Calculations on RhSn2 (I4/mcm) (-1% biaxial strain in the (001) plane) with GGA-PBEsol yield a volume per atom of 19.1 Å^3/atom. In the lab, unstrained RhSn2 (I4/mcm) shows a volume of 19.25 Å³/atom (diffraction). Calculations on Ti3C2N (P-3m1) (+1.6% uniaxial strain along [1-100]) with GGA-PBEsol yield a volume per atom of 9.8 Å^3/atom. With PET-OMAD-S (machine-learned potential), we obtain for Pd2ZrSr (P4/mmm) (-1.5% biaxial strain in the (001) plane) a volume per atom of 20.9 Å^3/atom. Calculations on PdScGe (P-62m) with HSE yield a volume per atom of 17.1 Å^3/atom. Calculations on CoLaP (I41md) (+1.6% biaxial strain in the (001) plane) with r2SCAN+SOC yield a volume per atom of 19.1 Å^3/atom. With LAK, we obtain for ordered W0.5Mo0.5 (Cmmm) a volume per atom of 16.3 Å^3/atom. With MACE-MPA-0 (machine-learned potential), we obtain for BiBa4AsO8 (Cmmm) (-0.75% uniaxial strain along [100]) a volume per atom of 17.4 Å^3/atom. Calculations on Fe2SrPAs (I4mm) with TM yield a volume per atom of 16.7 Å^3/atom.